Computed values

r2SCAN+rVV10 run on RbV2Te2 in P4/mmm finished: computed electronic band gap = 0.00 eV
DFT (PBE) run on Na4Fe3As4 in P-42m finished: computed electronic band gap = 0.00 eV
r2SCAN meta-GGA run on KB2F7 in P21/c finished: computed electronic band gap = 9.16 eV
r2SCANh run on rhombohedral perovskite LaGaO3 finished: computed electronic band gap = 5.45 eV [experiment: LaGaO3 (Pnma): band gap = 4.4 eV]
r2SCAN+U run on SrGdCrO4 in C2/m finished: computed electronic band gap = 3.01 eV
HSE06 hybrid DFT run on Na2CdTiS4 in P2/c finished: computed electronic band gap = 1.97 eV
HSE06 hybrid DFT run on La2InSe4Cl in C2/m finished: computed electronic band gap = 1.27 eV
r2SCAN meta-GGA run on LiNdS2 in C2/m (remark: 4f levels left out) finished: computed electronic band gap = 1.40 eV
HSE06 hybrid DFT run on PdPS in C2/c finished: computed electronic band gap = 1.93 eV [experiment: PdPS (Pbcn): optical gap = 1.38 eV (single crystal, 298 K, optical transmission)]
r2SCANh run on wolframite-type ScNbO4 in P2/c finished: computed electronic band gap = 4.92 eV [experiment: band gap = 4.8 eV (monoclinic wolframite-type, powder, UV-vis diffuse reflectance)]
HSE06 hybrid DFT run on NaScPBr7 in P-1 finished: computed electronic band gap = 3.86 eV
HSE06 hybrid DFT run on BaHgO2 in P63/mmc finished: computed electronic band gap = 3.86 eV
r2SCANh run on scheelite-type CaMoO4 finished: computed electronic band gap = 4.73 eV [experiment: band gap = 3.79 eV (tetragonal scheelite, powder, UV-vis diffuse reflectance)]
HSE06 hybrid DFT run on RbCd(CO3)F in P-6m2 finished: computed electronic band gap = 3.58 eV [experiment: optical gap = 5.05 eV (powder, diffuse reflectance)]
r2SCAN meta-GGA run on Cs2NaAlSb2 in Ibam finished: computed electronic band gap = 1.50 eV
r2SCAN meta-GGA run on YMnAsO in P4/nmm finished: computed electronic band gap = 0.75 eV
r2SCAN meta-GGA run on ordered Ge0.5Si1.5MoN4 in Pm finished: computed electronic band gap = 1.57 eV
r2SCAN meta-GGA run on Nb4O5 in Cmmm finished: computed electronic band gap = 0.00 eV
QSGW run on BaBiO2Cl in Cmcm finished: computed electronic band gap = 6.10 eV [experiment: band gap = 3.71 eV (powder, UV-vis diffuse reflectance)]
r2SCAN meta-GGA run on RbCoS2 in C2/c finished: computed electronic band gap = 0.00 eV
HSE06 hybrid DFT run on Sr3AlSb3 in Pnma finished: computed electronic band gap = 0.77 eV [experiment: Sr3AlSb3 (Cmce): band gap = 0.7 eV]
r2SCAN meta-GGA run on ScBe2CN in C2/m finished: computed electronic band gap = 0.62 eV
HSE06 with spin-orbit coupling run on GaAl3As4 in P-4m2 finished: computed electronic band gap = 1.95 eV [experiment: Ga0.25Al0.75As (alloy, F-43m): band gap = 2.0 eV (300 K, indirect, Schottky barrier photoresponse)]
HSE06 hybrid DFT run on BaMg5Sb4 in I-4m2 finished: computed electronic band gap = 1.22 eV
DD-r2SCANH run on NaBF4 in I-4 finished: computed electronic band gap = 15.06 eV
r2SCAN meta-GGA run on Tc4Al11 in C2/m finished: computed electronic band gap = 0.00 eV
r2SCAN+D4 run on Hg4O2BrF in Cc finished: computed electronic band gap = 2.05 eV
r2SCAN meta-GGA run on CeNiSn in Pnma finished: computed electronic band gap = 0.00 eV
r2SCAN+rVV10 run on YGaI in P-3m1 finished: computed electronic band gap = 0.00 eV
HSE06 hybrid DFT run on NaBePO4 in I-4 finished: computed electronic band gap = 7.80 eV
HSE06 hybrid DFT run on RbCuTe4 in P212121 finished: computed electronic band gap = 0.87 eV
HSE06 hybrid DFT run on Cs3BAs2 in C2/c finished: computed electronic band gap = 2.29 eV [experiment: Cs3BAs2 (monoclinic): band gap = 1.8 eV (single crystal)]